## wurtzite BP, (11-20) face, 4.7 Å film
PBE+D3(BJ) results
calculated min. direct gap: 0.688 eV
observed: BP (F-43m): smallest direct gap = 4.25 eV (film, photo- and electroreflectance)

## WTiC2 (R-3m), neutral W antisite on the Ti site, 28-atom cell
LDA results
DOS within ~0.4 eV of E_F: 0.356 states/eV per atom

## LaB2O4Cl (P-1), Ge incorporated on the B sublattice (site 1 of 2), 1 in 8
r2SCAN results
total spin magnetic moment of the cell: 1 μB
largest local spin magnetic moment μ_spin: 0.348 μB

## TaWMo2S8 (Pmm2), neutral Ta antisite on the Mo site (site 1 of 2), 24-atom cell, from the pure elements
r2SCAN+rVV10 results
E_form: -0.50 eV